First-principles data

Formula	Space group	System	Functional	Remark	Result	experimental value
chalcopyrite CuGaSe2	I-42d	-	AM05	-	volume 21.6 Å^3/atom	volume 21.76 Å³/atom (293 K, diffraction)
FeSb2O4	P4_2/mbc, tetragonal	-	HSEsol	the highest polar mode's	TO phonon wavenumber at the Brillouin zone centre 723 cm-1	-
ErFeO3	Pnma	-	HSE06+D3	in its own antiferromagnetic order; 4f moments left out	magnetic moment per atom 0.00 μB per atom	-
barium hydride	Pnma, orthorhombic	-	B3LYP	-	computed band gap Eg 4.56 eV	-
calcium metavanadate	C2/m, monoclinic	r2SCAN-optimized structure	r2SCAN with independent particles and HSE06's gap	-	optical dielectric constant 3.96	-
inverse spinel cobalt ferrite	Imma, orthorhombic	-	PBE+U	in the model cell's axes, which needn't be the real crystal's	elastic stiffness coefficient c11 273 GPa; elastic stiffness coefficient c12 107 GPa; elastic stiffness coefficient c13 134 GPa; elastic stiffness coefficient c33 235 GPa; elastic stiffness coefficient c44 72.0 GPa; elastic stiffness coefficient c66 49.5 GPa	-
cubic Laves phase LaAl2	Fd-3m	-	r2SCAN+D4	-	bulk modulus B0 72 GPa	bulk modulus 69 GPa
cotunnite-type SnCl2	Pnma	on the r2SCAN+rVV10 structure	HISS	-	computed direct band gap 4.52 eV	band gap 3.9 eV
anatase titania	-	-	PBE0	-	maximum phonon frequency at Γ with the non-analytical term correction 888 cm-1	-
vulcanite copper(II) telluride	Pmmn, orthorhombic	-	PBE0	-	Debye temperature (ΘD) 146 K	-
GdAg2	I4/mmm, tetragonal	-	optB86b-vdW	-	volume 21.6 Å^3/atom	volume 21.84 Å³/atom (diffraction)
β-iron monoboride	-	-	MS2	-	Fe spin moment 1.30 μ_B	ordered moment 1.1 μB (for Fe, 4 K, magnetisation)
Mo5Ge3	P6_3/mcm, hexagonal	-	optB86b-vdW	-	volume 15.2 Å^3/atom	-
LiYbW2O8	P2/c	-	r2SCAN	-	enthalpy of formation -2.65 eV/atom	-
Ba4Ga4SnSe12	P-42_1c, tetragonal	lattice parameters and atomic positions from r2SCAN+rVV10	r2SCAN0	-	computed band gap Eg 3.36 eV	band gap 2.16 eV (tetragonal)
Ag2MoI4O14	C2/c	-	revTPSS	-	lattice parameter along the a axis 12.512 Å; lattice parameter b 5.666 Å; cell length c 17.452 Å; ∠(a, c) 99.98 deg	-